Computed values

At the PET-OMAD-S+D3(BJ) (machine-learned potential) level, kesterite Cu2ZnSnSe4 shows a formation enthalpy of -0.30 eV atom⁻¹. In experiments on Cu2ZnSnSe4 (I-4), the formation enthalpy is -392 kJ/mol (calorimetry of direct synthesis from the elements). At the PBE level, Ni3Sn-type LaAl3 shows a formation enthalpy of -0.46 eV atom⁻¹. When LaAl3 (P63/mmc) is measured, the formation enthalpy is -176 kJ/mol, or -0.456 eV/atom (powder, direct calorimetry). At the optB88-vdW level, a freestanding sheet of monoclinic In3GaSe4 (Pm) (1 ML) shows a formation enthalpy of -0.50 eV atom⁻¹. According to LAK, monoclinic Li12Cl9IBr2 (C2/m) (remark: doubtful: it includes the strain energy of another functional's geometry) has a formation enthalpy of -2.00 eV atom⁻¹. According to PBEsol, chalcopyrite CdSnAs2 (I-42d) has a formation enthalpy of -0.09 eV atom⁻¹. As measured, it has a formation enthalpy of -0.157 eV/atom. According to MACE-MPA-0 (machine-learned potential), monoclinic Mg3Cd3Se4S2 (Cm) has a formation enthalpy of -0.97 eV atom⁻¹. According to r2SCAN, orthorhombic HfNbW2O8 (Pmmm) (remark: doubtful: it includes the strain energy of another functional's geometry) has a formation enthalpy of -2.50 eV atom⁻¹. At the r2SCAN+D3(BJ) level, rhombohedral BiSbSe3 (R3m) shows a formation enthalpy of -0.36 eV atom⁻¹. According to PBE, YSc2In2N5 (I4mm) has a formation enthalpy of -0.93 eV atom⁻¹. At the PBEsol level, orthorhombic TiSi (Cmmm) shows a formation enthalpy of -0.62 eV atom⁻¹. In experiments on TiSi (Pnma), the formation enthalpy is -39.2 kcal/mol (298 K). At the BLYP level, Ta3CoW2Mo3 (R3) (remark: doubtful: it includes the strain energy of another functional's geometry) shows a formation enthalpy of 0.02 eV atom⁻¹. According to PBE, NiCu4 (C2/m) has a formation enthalpy of 0.01 eV atom⁻¹. At the PBE+D3(BJ) level, rhombohedral MgCd4Se5 (R3m) (remark: doubtful: it includes the strain energy of another functional's geometry) shows a formation enthalpy of -0.67 eV atom⁻¹. According to r2SCAN+SOC, trigonal InGa2ScN4 (P3m1) (remark: doubtful: it includes the strain energy of another functional's geometry) has a formation enthalpy of -0.74 eV atom⁻¹. At the PBEsol level, Al2PAs (Pmn21) shows a formation enthalpy of -0.50 eV atom⁻¹. At the PBEsol level, CsB3H3 (Fm-3m) shows a formation enthalpy of -0.31 eV atom⁻¹. At the r2SCAN+D4 level, low cristobalite (SiO2) (remark: doubtful: it includes the strain energy of another functional's geometry) shows a formation enthalpy of -3.07 eV atom⁻¹. In the lab, SiO2 (P43212) shows a formation enthalpy of -909.5 kJ/mol (α-cristobalite, 298 K). According to PBEsol, tetragonal SrCaRu2O6 (I-42m) has a formation enthalpy of -1.90 eV atom⁻¹. At the PBEsol level, orthorhombic NiIr2Si6 (Immm) shows a formation enthalpy of -0.53 eV atom⁻¹. At the TPSS level, tetragonal HfZr2TiN4 (P4/mmm) (remark: doubtful: it includes the strain energy of another functional's geometry) shows a formation enthalpy of -1.81 eV atom⁻¹. According to PBE, Na2TeO3 (P-3) (remark: doubtful: it includes the strain energy of another functional's geometry) has a formation enthalpy of -1.33 eV atom⁻¹. In experiments on Na2TeO3 (P21/c), the formation enthalpy is -1003 kJ/mol, or -1.733 eV/atom. According to r2SCAN, BaSrTi2O6 (I4mm) has a formation enthalpy of -3.43 eV atom⁻¹. According to PBEsol, rhombohedral Li2TaNbO6 (R-3) (remark: doubtful: it includes the strain energy of another functional's geometry) has a formation enthalpy of -2.65 eV atom⁻¹. At the r2SCAN+rVV10 level, a freestanding sheet of 6H-CdI2 (P-3m1) (1 ML) (remark: doubtful: it includes the strain energy of another functional's geometry) shows a formation enthalpy of -0.90 eV atom⁻¹. At the PBE level, tetragonal PdZnAl4 (I422) shows a formation enthalpy of -0.28 eV atom⁻¹. At the PET-MAD-S 1.6 (machine-learned potential) level, monoclinic ZrTiN2 (C2/m) shows a formation enthalpy of -1.93 eV atom⁻¹. At the PBE+D3(BJ) level, a freestanding sheet of monoclinic Hf4Se3S5 (Cm) (1 ML) shows a formation enthalpy of -1.45 eV atom⁻¹. At the r2SCAN level, monoclinic MgCdZn6O8 (Cm) shows a formation enthalpy of -1.74 eV atom⁻¹. At the PBEsol level, monoclinic Hf6ZrTiC2N6 (Pm) (remark: doubtful: it includes the strain energy of another functional's geometry) shows a formation enthalpy of -1.74 eV atom⁻¹. According to PET-OMAD-S (machine-learned potential), orthorhombic TiVW2N2 (Imm2) has a formation enthalpy of -0.74 eV atom⁻¹. According to PBEsol, tetragonal Ga2PSb (I-42d) has a formation enthalpy of -0.24 eV atom⁻¹. According to revTPSS, monoclinic ZrSn3S8 (C2/m) (remark: doubtful: it includes the strain energy of another functional's geometry) has a formation enthalpy of -0.70 eV atom⁻¹.